DFT results

Crystal; Space group; Case; Method; Remark; Result; expt.
CdAg; No. 166; -; optB88-vdW; -; calculated electronic band gap 0.0 eV; CdAg (Pm-3m): band gap = 0 eV (metallic, no gap)
CoPtAl₂(110) surface; No. 123; t_film = 6.4 Å; DFT-PBE; -; "density of states N(E) averaged over approximately E_F ± 0.2 eV 0.480 states/eV per atom; spin polarisation near the Fermi level -3.28 %; largest on-site spin moment 0.380 μB"; -
CoNiSi₂(110) surface; No. 25; t_film = 6.6 Å; DFT-PBE; -; "average distance from each atom to its closest neighbor 2.312 Å; geometric slab thickness excluding atomic radii 4.444 Å; minimum atomic pair distance r_min 2.231 Å"; -
magnesium phosphide(11-20) surface; No. 164; t_film = 8.3 Å; DFT-PBEsol; -; E_surf 0.9 J m-2; -
ordered Mg₀.₁₂₅Cd₀.₃₇₅Zn₀.₅O; No. 156; Ni-for-Zn substitution (site 2 of 2), Ni doping level: 12.5%; DFT-PBEsol; -; "lattice parameter a 6.721 Å; c-axis length 5.462 Å; doped-site bond distance d_avg, averaged over the 4 nearest neighbours 1.949 Å; relative change in volume per atom -0.306 %"; -
B2 nickel monoaluminide(110) surface; -; t_film = 12.3 Å; revPBE; -; E_surf 1.7 J m-2; -
ordered Ge₀.₅Si₀.₅CrTe₃; No. 146; -; rVV10; -; largest on-site spin moment 2.997 μB; -
Ta2WNb2MoC3N3; Cm; -; DFT-r2SCAN; -; "density of states N(E) averaged over approximately E_F ± 0.4 eV 0.290 states/eV per atom; enthalpy of mixing ΔH_mix from the P31m end members Ta₂WNb₃C₃N₃ and Ta₂WMo₃C₃N₃ -18.22 meV/atom"; -
hcp scandium(0001) surface; -; t_film = 5.1 Å; DFT (LDA); -; workfunction 3.5 eV; Sc (hcp, P63/mmc): work function = 3.5 eV
ordered W₀.₅Mo₀.₅Te₂; No. 51; -; optB88-vdW; doubtful; hole effective mass m_h* harmonically averaged over directions 1.483 m0; -
chalcopyrite magnesium silicon arsenide(110) surface; No. 122; t_film = 10.5 Å; HSE06@PBE; -; calculated smallest direct gap 1.577 eV; bulk MgSiAs2 (I-42d): optical gap = 1.83 eV (at an unstated temperature)
TiV₂Fe₃; No. 164; -; DFT-PBEsol; -; magnetic moment per atom 0.2 μB per atom; -
silicon carbide(010) surface; No. 8; t_film = 7.2 Å; DFT (LDA); -; calculated electronic band gap 0.0 eV; bulk SiC (2H, P63mc): band gap = 3.3 eV
thiospinel tricobalt tetrasulfide; -; Al-for-Co substitution (4-fold site), Al doping level: 16.7%; DFT-PBEsol; -; "density of states N(E) averaged over approximately E_F ± 0.4 eV 0.589 states/eV per atom; spin polarisation near the Fermi level -22.83 %; net spin magnetisation per cell 1.864 μB; largest on-site spin moment 1.054 μB"; -
Si₂CGe; No. 156; -; DFT-PBEsol; -; "density of states N(E) averaged over approximately E_F ± 0.2 eV 0.260 states/eV per atom; average Fermi velocity 5.763 10⁵ m/s"; -
ordered W₀.₅Mo₀.₅Si₂; No. 12; -; SevenNet-0 (machine-learned potential); without LO-TO splitting; highest optical phonon frequency at Γ 343 cm⁻¹; -